Computed values

[HSE06] scandium rhodium silicide ScRh2Si2 [Fmmm]: calculated band gap = 0.00 eV
[PBEsol] Au2ClCs2HRb2 [P2/m]: bulk modulus = 11 GPa
[HSE06+D3(BJ)] indium antimonide InSb [P4/nmm], in the unit cell of InBi (remark: without LO-TO splitting): top optical phonon = 155 cm-1; vs experiment: unstrained InSb (F-43m): highest zone-centre phonon = 179.5 cm⁻¹ (300 K, THz-TDS and far-FTIR reflectivity)
[PBEsol] Mg2ScAg intermetallic [P4mm]: density of states within about 0.2 eV of the Fermi level = 0.596 states/eV per atom, mean Fermi velocity = 4.518 10⁵ m/s, shear modulus (Hill average) = 27.12 GPa, Young's modulus (Hill average) = 69.98 GPa, elastic constant C11 = 76.37 GPa, elastic constant C12 = 50.62 GPa
[r2SCAN] IIn3STe [P3m1]: volume = 31.1 Å³/atom
[BEEF-vdW] CNTiV [P4/nmm]: volume = 9.4 Å³/atom
[vdW-DF3-opt1] InGaAlP2As [Cm]: mean electron mass = 0.09 m_e
[PBEsol] titanium nickel germanide TiNiGe [Pnma], +1% [010] uniaxial strain: lowest optical phonon at the zone centre (negative if imaginary) = 109.0 cm⁻¹
[PBEsol] MoSi2-type PdTi2, +1.5% biaxial (110) strain at constant perpendicular cell length: density of states within about 0.2 eV of the Fermi level = 0.647 states/eV per atom, mean Fermi velocity = 4.022 10⁵ m/s, energy relative to the unstrained cell = 7.401 meV/atom, mean in-plane stress, positive in tension = 4.859 GPa
[HSE12s] MgAgAs-type GePtTi: calculated smallest direct gap = 2.582 eV
[WC] D03 Fe3Ge, -2.4% [111] uniaxial strain: density of states within about 0.2 eV of the Fermi level = 0.841 states/eV per atom, mean Fermi velocity = 3.277 10⁵ m/s, spin polarisation near the Fermi level = -24.81 %, largest spin moment on one atom = 2.522 μB; vs experiment: unstrained Fe3Ge (Pm-3m): ordered moment = 2.2 μB (for Fe, by magnetisation measurements)
[r2SCAN] lithium silver chloride Li3AgCl4 [I-42m] (remark: without LO-TO splitting): top optical phonon = 376 cm-1
[r2SCAN] orthorhombic perovskite KNbO3, under biaxial strain of -0.8% in the (010) plane: volume = 12.9 Å³/atom; vs experiment: unstrained KNbO3 (Amm2): volume = 12.94 Å³/atom (diffraction)
[PBEsol] Ta2O5 [Cmmm], +3.6% shear strain between [100] and [010]: energy relative to the unstrained cell = 0.674 meV/atom, shear stress = 0.473 GPa
[PBEsol] vanadium gallium aluminum nitride V4GaAlN2 [P-6m2]: lowest optical phonon at the zone centre (negative if imaginary) = 105.1 cm⁻¹, resistivity from phonons at 300 K (in the basal plane) = 20.59 μΩ cm, resistivity from phonons at 300 K (along c) = 62.88 μΩ cm, electron-phonon coupling constant λ = 0.484, electrons' mean free path at 300 K = 4.455 nm
[PBEsol] InGa2As2Sb [Cm]: bulk modulus = 56 GPa
[PBEsol] Cd3SeTe3Zn [R3m]: energy of formation = -0.42 eV/atom
[r2SCAN] Cd2GeO4 [C2/m] (remark: without LO-TO splitting): top optical phonon = 696 cm-1
[r2SCAN] ordered Sr0.5Ca0.5S3 [P-4]: lowest optical phonon at the zone centre (negative if imaginary) = 78.77 cm⁻¹, mean electronic relative permittivity = 6.040, long-wavelength refractive index (mean over directions) = 2.458
[r2SCAN] ordered Mg0.75Zn0.25O [Pm-3m], -4.5% [111] uniaxial strain, lateral dimensions fixed: energy relative to the unstrained cell = 23.05 meV/atom, uniaxial stress, positive in tension = -17.30 GPa
[PBEsol] barium strontium hafnium oxide BaSrHf3O8 [Cm]: energy of formation = -3.38 eV/atom
[LDA] half-Heusler PtSbSc: volume = 20.4 Å³/atom
[r2SCAN] scandium indium aluminum nitride Sc2InAlN4 [C2/m]: lattice constant a = 10.31 Å, lattice constant b = 3.160 Å, lattice constant c = 5.495 Å, density = 5.431 g/cm³, mean distance to the nearest neighbour = 2.164 Å, β of the conventional cell = 100.6 °
[HISS] barium iridium zinc nitride Ba2IrZnN [P4/mmm], +2% [110] uniaxial strain: lowest optical phonon at the zone centre (negative if imaginary) = 27.78 cm⁻¹
[SevenNet-0 (machine-learned potential)] Co2Ni3Ag intermetallic [P4/mmm], +1.5% biaxial (001) strain at constant perpendicular cell length: energy relative to the unstrained cell = 6.403 meV/atom, mean in-plane stress, positive in tension = 5.414 GPa
[LDA] Sc3S2 [R-3m] (remark: without LO-TO splitting): top optical phonon = 362 cm-1
[EAM (force field)] MoAu5 intermetallic [Cmmm] (remark: not the ground state): shear modulus (Hill average) = 27.00 GPa, Young's modulus (Hill average) = 76.62 GPa, Poisson's ratio (Hill average) = 0.419, longitudinal speed of sound in a polycrystal = 3.326 km/s, transverse speed of sound in a polycrystal = 1.244 km/s, elastic Debye temperature = 163.0 K
[SevenNet-l3i5 (machine-learned potential)] FeCo4Pd [P3m1], on the lattice of FeCo4Ni (remark: without LO-TO splitting): top optical phonon = 442 cm-1
[MACE-MPA-0 (machine-learned potential)] zirconium oxide Zr4O [Pm-3m]: volume = 19.0 Å³/atom
[HSE06] HOSeY [P2_1/m]: lowest optical phonon at the zone centre (negative if imaginary) = 94.91 cm⁻¹
[PBEsol] AlAs2In3Sb2 [R3m], under biaxial strain of +1.2% in the (0001) plane: lowest optical phonon at the zone centre (negative if imaginary) = 28.36 cm⁻¹
[HSE06] Sr3Be3SbAs2H3 [R3]: hole mass (harmonic mean over directions) = 0.721 m_e, energy of mixing from SrBeAsH and SrBeSbH in the P3m1 structure = 8.506 meV/atom